{"compound": "SnO(SO4)", "space_group": "C2/c", "method": "hybrid DFT (HSE06)", "heat of formation [eV/atom]": -1.4}
{"compound": "pyrochlore Y₂Pt₂O₇", "system": "substitutional Ca impurity at the Y site", "method": "the study of a defect (r²SCAN+rVV10, against HSE06's band edges, with one trapped carrier's self-interaction removed)", "defect formation energy at mid-gap under the most favorable growth conditions [eV]": -0.05}
{"compound": "trigonal CBTS", "space_group": "P3₁21, trigonal", "method": "DFT (r2SCAN)", "calculated smallest valence-to-conduction band separation at the same k-point [eV]": 0.76, "experiment": "band gap 1.96 eV (powder, 295 K, diffuse reflectance)"}
{"compound": "orthorhombic V₂Pt", "space_group": "Cmcm, orthorhombic", "method": "DFT (r2SCAN)", "bulk modulus [GPa]": 185}
{"compound": "hexagonal BaAu₅", "space_group": "P6/mmm, hexagonal", "system": "compare: mixture", "method": "LDA against the same mixture relaxed again", "ΔE_LDA vs. competing-phase mixture [meV per atom]": -63}
{"compound": "rhombohedral Hf₅B₁₂", "space_group": "R-3m, rhombohedral", "method": "DFT (r2SCAN)", "magnetic moment per atom [μ_B/atom]": 0.0}
{"compound": "Fe2C7O7S2", "space_group": "Pnma", "system": "neutral O vacancy", "method": "r²SCAN+rVV10", "change in net spin moment caused by a single vacancy [Bohr magnetons]": 0.00}
{"compound": "trigonal KYPt₄", "space_group": "P-3m1, trigonal", "method": "DFT (r2SCAN)", "mass per unit volume [g/cm3]": 13.03, "energy above the convex hull of competing phases [meV per atom]": 84, "cohesive energy per atom [eV/atom]": 5.31, "density of states at the Fermi energy [per eV per atom]": 0.58}
{"compound": "TaCu3Po4", "space_group": "P-43m", "method": "DFT (r2SCAN)", "ε∞ (r2SCAN)": 9.88}
{"compound": "CuSe2O7", "space_group": "C2/c", "system": "(110) surface", "method": "r²SCAN+U+rVV10", "ionisation energy [eV]": 8.9}
{"compound": "orthorhombic RhZnAl₂(011) surface", "space_group": "Cmme, orthorhombic", "method": "DFT (r2SCAN)", "workfunction [eV]": 4.5}
{"compound": "tetragonal zinc telluride", "space_group": "P4₂/mnm, tetragonal", "method": "DD-RSH-CAM with spin-orbit coupling", "calculated bandgap [eV]": 2.6, "experiment": "ZnTe (sphalerite, F-43m): band gap 2.25 eV (at Γ)"}